First-principles data

Q: What does DD-RSH-CAM give for Hg substituting for Ga (site 2 of 2) in CdGa4O7 in C2/c (1 in 8) (remark: doubtful)?
A: The calculated maximum bandgap in the neighbourhood of the Fermi energy is 3.702 eV.

Q: What does DFT (LDA) give for the V_H^0 defect in AgF2H in R-3m, rhombohedral (supercell of 32 atoms)?
A: The calculated maximum bandgap in the neighbourhood of the Fermi energy is 1.134 eV and the calculated highest occupied to lowest unoccupied eigenvalue gap is 0.000 eV.

Task: estimate the B3LYP result for the Pb_Ag defect in CrAgSrSe3 in P21/m, monoclinic (1 of 4 replaced) (remark: doubtful).
Answer: calculated maximum bandgap in the neighbourhood of the Fermi energy 1.046 eV

Task: estimate the DFT-HSE06 result for Zn8S5Se3 in Pmm2.
Answer: calculated maximum bandgap in the neighbourhood of the Fermi energy 2.631 eV and calculated highest occupied to lowest unoccupied eigenvalue gap 2.631 eV

Task: estimate the r2SCAN+D3(BJ) result for ZnKRb3P2 in R3m, rhombohedral.
Answer: calculated maximum bandgap in the neighbourhood of the Fermi energy 1.179 eV and calculated highest occupied to lowest unoccupied eigenvalue gap 1.179 eV

Q: What does DFT-HSE06 give for the Fe_Si defect in tetragonal silicon(IV) sulfide (Fe doping level: 6.25%)?
A: The calculated maximum bandgap in the neighbourhood of the Fermi energy is 1.462 eV, the calculated highest occupied to lowest unoccupied eigenvalue gap is 0.843 eV, the net spin magnetization integrated over the cell is 4 Bohr magnetons and the largest atomic spin magnetic moment is 3.531 Bohr magnetons.

Task: estimate the HSE12s result for the V_Sn^0 defect in SnSi2N4 in Cc, monoclinic (supercell of 28 atoms) (remark: doubtful).
Answer: calculated maximum bandgap in the neighbourhood of the Fermi energy 2.009 eV

Q: What does MS1 give for the Ag_Ca defect in Ca2SnO4 (dicalcium stannate) in Pbam, orthorhombic (1 of 8 replaced)?
A: The calculated maximum bandgap in the neighbourhood of the Fermi energy is 1.481 eV and the calculated highest occupied to lowest unoccupied eigenvalue gap is 1.004 eV.
Experiment gives undoped Ca2SnO4 (Pbam) a band gap of 5.05 eV.

Q: What does MS-B86bl give for Mo4S2Se3Te3 in P1, triclinic?
A: The calculated maximum bandgap in the neighbourhood of the Fermi energy is 0.828 eV and the calculated highest occupied to lowest unoccupied eigenvalue gap is 0.828 eV.

Q: What does DFT-HSE06 give for the P_O defect in BNbO4 in F-43m, cubic (1 of 16 replaced)?
A: The calculated maximum bandgap in the neighbourhood of the Fermi energy is 2.249 eV, the calculated highest occupied to lowest unoccupied eigenvalue gap is 2.249 eV, the net spin magnetization integrated over the cell is 1 Bohr magnetons and the largest atomic spin magnetic moment is 0.354 Bohr magnetons.

Q: What does B3PW91 give for ZnBe3O4 in I-42m, tetragonal?
A: The calculated maximum bandgap in the neighbourhood of the Fermi energy is 6.589 eV and the calculated highest occupied to lowest unoccupied eigenvalue gap is 6.589 eV.

Task: estimate the TPSSh result for tetragonal strontium titanium oxide in I4/mcm, tetragonal.
Answer: calculated maximum bandgap in the neighbourhood of the Fermi energy 2.812 eV and calculated highest occupied to lowest unoccupied eigenvalue gap 2.812 eV
When it is measured, the band gap is 3.26 eV (perovskite, single crystal, 3 K, optical absorption).

Q: What does GAM give for the Cu_Si defect (site 1 of 3) in moissanite-6H (carborundum) (1 of 24 replaced) (remark: doubtful)?
A: The calculated maximum bandgap in the neighbourhood of the Fermi energy is 1.367 eV.
In experiments on undoped SiC (6H, P63mc), the band gap is 3.03 eV (0 K, indirect).

Task: estimate the LMBJ result for SnPb3S4 in Amm2, orthorhombic.
Answer: calculated maximum bandgap in the neighbourhood of the Fermi energy 1.331 eV and calculated highest occupied to lowest unoccupied eigenvalue gap 1.331 eV

Task: estimate the DFT-HSE06 result for Hg4Cd2MgTe7 in P1, triclinic.
Answer: calculated maximum bandgap in the neighbourhood of the Fermi energy 0.733 eV and calculated highest occupied to lowest unoccupied eigenvalue gap 0.733 eV

Task: estimate the DFT-HSE06 result for the Hg_Zn defect in ordered Mg0.75Zn0.25O in Imm2, orthorhombic (1 of 8 replaced).
Answer: calculated maximum bandgap in the neighbourhood of the Fermi energy 3.484 eV and calculated highest occupied to lowest unoccupied eigenvalue gap 3.484 eV

Task: estimate the DFT-HSE06 result for the H_i^0 defect in AlNaRb2H6 in Fm-3m, cubic (supercell of 40 atoms).
Answer: calculated maximum bandgap in the neighbourhood of the Fermi energy 1.958 eV, calculated highest occupied to lowest unoccupied eigenvalue gap 0.685 eV, net spin magnetization integrated over the cell 1 Bohr magnetons and largest atomic spin magnetic moment 0.060 Bohr magnetons

Task: estimate the DFT-PBEsol result for Bi substituting for Ca in CaLa2Se4 in P2/m (1 in 4) (remark: doubtful).
Answer: calculated maximum bandgap in the neighbourhood of the Fermi energy 1.304 eV

Task: estimate the TASK result for the Li_i^0 defect in AgCa2O6I in R3, rhombohedral (supercell of 30 atoms).
Answer: calculated maximum bandgap in the neighbourhood of the Fermi energy 2.157 eV and calculated highest occupied to lowest unoccupied eigenvalue gap 0.000 eV

Task: estimate the DFT-r2SCAN result for the V_Pb^0 defect in Sn2PbTe3 in Immm, orthorhombic (supercell of 30 atoms).
Answer: calculated maximum bandgap in the neighbourhood of the Fermi energy 0.495 eV and calculated highest occupied to lowest unoccupied eigenvalue gap 0.000 eV

Task: estimate the DFT-HSE06 result for the Pb_Cr^0 defect in Cr2PbK2O8 in R-3m, rhombohedral (supercell of 26 atoms) (remark: doubtful: the cell's symmetry or starting geometry may have kept it from a lower structure).
Answer: calculated maximum bandgap in the neighbourhood of the Fermi energy 1.798 eV and calculated highest occupied to lowest unoccupied eigenvalue gap 0.000 eV

Task: estimate the DD-r2SCANH result for Hg substituting for Zn (4-fold site) in CrZnSF5 in P1 (1 in 4).
Answer: calculated maximum bandgap in the neighbourhood of the Fermi energy 3.829 eV, calculated highest occupied to lowest unoccupied eigenvalue gap 3.829 eV, net spin magnetization integrated over the cell 12 Bohr magnetons and largest atomic spin magnetic moment 2.599 Bohr magnetons

Q: What does DFT-r2SCAN give for the Cl_N defect in CuBC4N4 (copper(I) tetracyanoborate) in P-43m, cubic (1 of 16 replaced)?
A: The calculated maximum bandgap in the neighbourhood of the Fermi energy is 2.127 eV and the calculated highest occupied to lowest unoccupied eigenvalue gap is 2.127 eV.

Q: What does GW (G0W0 from r2SCAN) give for a neutral Sb-on-P antisite (next to 4 In) in In4GaP3Sb2 in I-4m2 (30-atom cell)?
A: The calculated maximum bandgap in the neighbourhood of the Fermi energy is 0.695 eV and the calculated highest occupied to lowest unoccupied eigenvalue gap is 0.695 eV.

Q: What does DD-r2SCANH give for the V_S^0 defect (4-fold site) in Bi2S3 (bismuth trisulfide) in P-1, triclinic (supercell of 30 atoms)?
A: The calculated maximum bandgap in the neighbourhood of the Fermi energy is 1.325 eV and the calculated highest occupied to lowest unoccupied eigenvalue gap is 1.325 eV.
Measurements on undoped Bi2S3 (orthorhombic, Pnma) find a band gap of 1.3 eV.

Q: What does DFT-PBEsol give for rhombohedral BFO?
A: The calculated maximum bandgap in the neighbourhood of the Fermi energy is 0.846 eV and the calculated highest occupied to lowest unoccupied eigenvalue gap is 0.846 eV.

Q: What does r2SCAN+rVV10 give for the W_Nb defect in half-Heusler CoNbGe (1 of 8 replaced) (remark: doubtful: the moment doesn't fit the electron count, so bands are partly filled on this k-mesh)?
A: The calculated maximum bandgap in the neighbourhood of the Fermi energy is 1.125 eV and the calculated highest occupied to lowest unoccupied eigenvalue gap is 0.000 eV.

Q: What does DFT-r2SCAN give for the Sb_Ga^0 defect (next to 2 As and 2 Sb) in Ga2In2As3Sb in Pmm2, orthorhombic (supercell of 32 atoms)?
A: The calculated maximum bandgap in the neighbourhood of the Fermi energy is 0.201 eV and the calculated highest occupied to lowest unoccupied eigenvalue gap is 0.201 eV.

Task: estimate the HISS result for BeLiN in P21/c, monoclinic.
Answer: calculated maximum bandgap in the neighbourhood of the Fermi energy 4.594 eV and calculated highest occupied to lowest unoccupied eigenvalue gap 4.594 eV

Task: estimate the M08-HX result for the S_Cl defect (site 1 of 2) in AuFrCl3 in I4/mmm, tetragonal (1 of 24 replaced) (remark: doubtful).
Answer: calculated maximum bandgap in the neighbourhood of the Fermi energy 4.251 eV and calculated highest occupied to lowest unoccupied eigenvalue gap 4.251 eV

Task: estimate the DD-r2SCANH result for the V_K^0 defect in LiK2Sb in Cmcm, orthorhombic (supercell of 32 atoms).
Answer: calculated maximum bandgap in the neighbourhood of the Fermi energy 1.266 eV and largest atomic spin magnetic moment 0.183 Bohr magnetons

Task: estimate the DD-RSH-CAM result for the Si_Ti defect in rhombohedral barium titanium oxide (Si doping level: 25%).
Answer: calculated maximum bandgap in the neighbourhood of the Fermi energy 5.793 eV and calculated highest occupied to lowest unoccupied eigenvalue gap 5.793 eV
Measurements on BaTiO3 (P4mm) find a band gap of 3.3 eV (n-type).